{"formula": "AlCuMo2", "sg": "P4/mmm, tetragonal", "xc": "SOGGA11", "volume [Å³ per atom]": 14.7}
{"formula": "NaHTe", "sg": "P21/m, monoclinic", "xc": "PBEsol", "volume [Å³ per atom]": 23.1}
{"formula": "Al3AgAs2Te2", "sg": "P-4m2, tetragonal", "case": "biaxial ε_∥ = -0.8%, (100) plane", "xc": "PET-OMAD-S (machine-learned potential)", "volume [Å³ per atom]": 26.0}
{"formula": "L21 SnPd2Y", "case": "P = 5 GPa", "xc": "SOGGA", "volume [Å³ per atom]": 17.9, "measured": "SnPd2Y (Fm-3m) at ambient pressure: volume = 18.96 Å³/atom (diffraction)"}
{"formula": "GaTi3", "sg": "Pm-3n, cubic", "xc": "LDA", "volume [Å³ per atom]": 15.1, "measured": "GaTi3 (P63/mmc): volume = 16.54 Å³/atom (diffraction)"}
{"formula": "Sn2Nb", "sg": "I4/mcm, tetragonal", "xc": "r2SCAN", "volume [Å³ per atom]": 22.5, "measured": "Sn2Nb (Fddd): volume = 22.19 Å³/atom (diffraction)"}
{"formula": "In3AlSb4", "sg": "I-42m", "xc": "r2SCAN", "volume [Å³ per atom]": 33.6}
{"formula": "Pd5TiSb", "sg": "P4/mmm, tetragonal", "xc": "LAK", "volume [Å³ per atom]": 17.9}
{"formula": "VTl3Se4", "sg": "I-43m, cubic", "case": "biaxial ε_∥ = +4.5%, (111) plane", "xc": "PBEsol", "volume [Å³ per atom]": 29.2}
{"formula": "CaBaPI", "sg": "R3m, rhombohedral", "xc": "r2SCAN", "volume [Å³ per atom]": 35.0}
{"formula": "Al2Ga2N3As", "sg": "P3m1, trigonal", "case": "P = 5 GPa", "xc": "LDA", "volume [Å³ per atom]": 12.5}
{"formula": "Co5Ru", "sg": "Cmmm, orthorhombic", "xc": "r2SCAN", "volume [Å³ per atom]": 11.5}